- Ge2SiN4 [Cc], neutral Ge vacancy (site 2 of 2), 28-atom cell: DFT-PBE net spin moment of the cell 4 μB
- ordered Sn0.25Si0.25Ge0.5 [Pmm2]: GFN1-xTB (tight binding) volume 25.5 Å³ per atom
- Hf7TiC5 [Cm]: SevenNet-l3i5 (machine-learned potential) formation energy -0.81 eV per atom
- B4V3(100) slab [Immm], 4.4 Å thick: DFT (LDA) work function 5.11 eV
- ordered AlAs0.5P0.5 [P-4m2]: DFT (LDA) energy of mixing from AlAs and AlP in the F-43m structure 5.505 meV/atom
- titanium nitride: RPBE density of states within about 0.2 eV of the Fermi level 0.423 states/eV per atom, mean Fermi velocity 7.066 10⁵ m/s
- B1 hafnium carbide(110) slab, 13.0 Å thick: DFT-PBEsol work function 3.66 eV [experimental value: HfC (Fm-3m): work function = 4.63 eV]
- BrMg2P(11-20) slab [R3m], 12.7 Å thick: DFT-PBE ionization potential 5.10 eV
- ordered Hf0.25Zr0.75(0001) slab [P6_3/mmc], 7.6 Å thick: DFT-PBEsol mean distance to the nearest neighbour 3.055 Å, distance between the film's outermost nuclei 4.912 Å, shortest distance between two atoms 3.046 Å
- Si2GeSn [P3m1], neutral Ge-on-Si antisite (next to 1 Ge and 3 Si), 36-atom cell, from the pure elements: PET-OMat-S (machine-learned potential) formation energy -0.12 eV
- Pb6S5Se [P2/m], point defect Ge_Pb (site 1 of 4), on 1 of 12 sublattice sites: optB88-vdW (remark: doubtful: it includes the strain energy of another functional's geometry) substitution energy 0.90 eV
- AlBrN2Sn(100) slab [I-4m2], 7.4 Å thick: DFT-r2SCAN (remark: doubtful: it includes the strain energy of another functional's geometry) surface energy 0.74 J/m²
- ST12 silicon: LDA+SOC calculated band gap 1.09 eV [experimental value: Si (cubic, Fd-3m): band gap = 1.12 eV (298 K)]
- Ca2SnGe2 [P4/mbm]: DFT-r2SCAN density of states within about 0.4 eV of the Fermi level 0.379 states/eV per atom
- fcc cobalt(001) slab, 15.6 Å thick: vdW-DF-cx (remark: doubtful: it includes the strain energy of another functional's geometry) surface energy 3.30 J/m² [experimental value: Co (Fm-3m): mean surface energy = 2.282 J/m² (high temperature, near melting point)]
- ordered Hf0.25Ti0.75NCl [Cmm2]: DFT (LDA) hole mass (harmonic mean over directions) 0.337 m_e
- MgO, (110) film, about 12 Å thick: DFT-PBEsol calculated band gap 2.15 eV
- Cd4S3Se [Cm], (010) surface, 10.6 Å film: DFT-PBE calculated smallest direct gap 1.601 eV
- CuAl2-type iron digermanide(101) slab, 3.7 Å thick: DFT-PBE (remark: not the ground state) net magnetic moment 0.60 μB per atom
- iron monoboride(001) slab [Cmcm], 7.4 Å thick: DFT-r2SCAN density of states within about 0.2 eV of the Fermi level 0.513 states/eV per atom, spin polarisation near the Fermi level -49.83 %, largest spin moment on one atom 2.101 μB
- PtSeS [P3m1]: LDA (VWN) density of states within about 0.4 eV of the Fermi level 0.162 states/eV per atom
- Ge2N2O(010) slab [Cmc2_1], 8.7 Å thick: PBE0@PBE ionization potential 7.84 eV
- ordered InSe0.5S0.5 [R3m]: r²SCAN+rVV10 volume 27.9 Å³ per atom
- HfO6RuSr2 [I4/m]: DFT (LDA) formation energy -2.98 eV per atom
- NaI [Fm-3m], neutral I vacancy, 32-atom cell: DFT-PBEsol mean outward shift of the defect site's first shell of neighbours -0.071 Å, largest shift of a host atom 0.071 Å
- lithium tetrafluoroaluminate, (110)-oriented film, thickness ≈ 9 Å, Cl substituted for the outermost F: DFT-r2SCAN calculated smallest direct gap 6.068 eV
- delafossite CoO2Pd [R-3m], point defect Fe_Co, 14.3% Fe substitution: PW91 (remark: doubtful) net spin moment of the cell 0.747 μB
- CoPZr2(010) slab [P2_1/m], 3.6 Å thick: DFT-PBE mean distance to the nearest neighbour 2.372 Å, distance between the film's outermost nuclei 1.893 Å, shortest distance between two atoms 2.326 Å
- tetragonal WSi2 [I4/mmm], under +2% of biaxial strain in the (001) plane: DFT-PBEsol density of states within about 0.4 eV of the Fermi level 0.127 states/eV per atom
- ordered PbSe0.625S0.375, 2D sheet: DFT-PBEsol mean electron effective mass 0.13 electron masses
- ordered In0.5Al0.5As0.5Sb0.5 [R3m]: PET-OMat-S (machine-learned potential) volume 29.7 Å³ per atom
- cadmium selenide, (110)-oriented film, thickness ≈ 9 Å: HSE06@PBE electron affinity 4.24 eV